Simulation summary

| compound | symmetry | case | method | mean atomic volume [Å3/atom] | experimental value |
|---|---|---|---|---|---|
| AlZr₂Se₆ | P2₁/m, no. 11 | - | r2SCAN+rVV10 | 24.8 | - |
| NaCd₄BiAs₄ | P2/m, no. 10 | - | r2SCAN+rVV10 | 24.3 | - |
| AuInS₂ | Iba2, no. 45 | - | r2SCAN+rVV10 | 23.0 | - |
| Li₃Al₂H₄ | R-3m, no. 166 | no spin | r2SCAN+rVV10 | 9.6 | - |
| CaVC | Cmme, no. 67 | - | r²SCAN | 20.6 | - |
| ordered Hg₀.₅Cd₀.₅O | Pnnm, no. 58 | - | r2SCAN+rVV10 | 14.7 | Hg0.5Cd0.5O (C2/m): volume = 15.04 Å³/atom (diffraction) |
| MgAl₂TeSe₃ | R3m, no. 160 | - | r2SCAN+rVV10 | 25.8 | - |
| ordered In₀.₅Al₀.₅N | Pmc2₁, no. 26 | - | r²SCAN | 12.8 | - |